ordered Sn$_{0.5}$Si$_{0.5}$O$_2$(100) slab (space group P$\bar{4}$2$_1$m), 8.9 Å film by HSE06@PBE => E$_{vac}$ − E$_{CBM}$ 5.33 eV
Ga4AlBi5 (space group Imm2), (100) surface, 9.0 Å film by DFT (PBE) => E$_{vac}$ − E$_{CBM}$ 3.85 eV
CdI2-type GeI2 (space group P-3m1), sheet, 2 layers by HSE06@PBE => E$_{vac}$ − E$_{CBM}$ 3.43 eV
Pb$_3$Se$_2$Te(100) slab (space group Immm), 4.5 Å film by PW91 => E$_{vac}$ − E$_{CBM}$ 3.32 eV
Mo$_3$TlTe$_3$(0001) slab (space group P6$_3$/m), 9.2 Å film by DFT-LDA => E$_{vac}$ − E$_{CBM}$ 4.59 eV
Hf$_2$SnS$_3$Se$_3$, tellurium incorporated on the selenium sublattice (site 3 of 3) in a sheet, 1 in 9 by SCAN => E$_{vac}$ − E$_{CBM}$ 5.50 eV
2H-tungsten disulphide, isolated sheet, 4 layers by HSE06@PBE => E$_{vac}$ − E$_{CBM}$ 3.73 eV; vs experiment: WS2 (R3m): electron affinity 3.62 eV (film, 1 layer, inverse photoemission with UPS)
antifluorite dimagnesium germanide(111) slab, 3.7 Å film by DFT (PBEsol) => E$_{vac}$ − E$_{CBM}$ 2.89 eV
bronze-phase titania(100) slab, 5.8 Å film by vdW-DF-cx (remark: doubtful: a label or description may not fit the structure that was computed) => E$_{vac}$ − E$_{CBM}$ 4.05 eV; vs experiment: TiO2 (phase not stated): electron affinity 4.1 eV
ordered CdSe$_{0.4}$Te$_{0.6}$(010) slab (space group Cm), 4.6 Å film by HSE06 hybrid DFT => E$_{vac}$ − E$_{CBM}$ 3.37 eV
magnesium metatitanate, neutral oxygen vacancy in a sheet, 30-atom cell by HSE06 hybrid DFT (remark: doubtful) => E$_{vac}$ − E$_{CBM}$ 2.92 eV
beta-gallia(001) slab (space group C2/m), 16.9 Å film by r2SCAN+D3(BJ) => E$_{vac}$ − E$_{CBM}$ 5.31 eV; vs experiment: Ga2O3 (C2/m): electron affinity 4 eV
CoAlO3 (space group R-3), (0001) surface, 17.1 Å film by DFT (PBEsol) => E$_{vac}$ − E$_{CBM}$ 5.23 eV
orthorhombic barium diiodide(001) slab, 5.3 Å film by DFT (PBEsol) => E$_{vac}$ − E$_{CBM}$ 2.68 eV
zinc-blende mercuric telluride(110) slab, 13.8 Å film by DFT (PBEsol) => E$_{vac}$ − E$_{CBM}$ 4.56 eV; vs experiment: HgTe (F-43m): electron affinity 5.5 eV
ordered Ga$_{0.6}$Al$_{0.4}$As(100) slab (space group Imm2), 4.1 Å film by DFT-LDA => E$_{vac}$ − E$_{CBM}$ 3.73 eV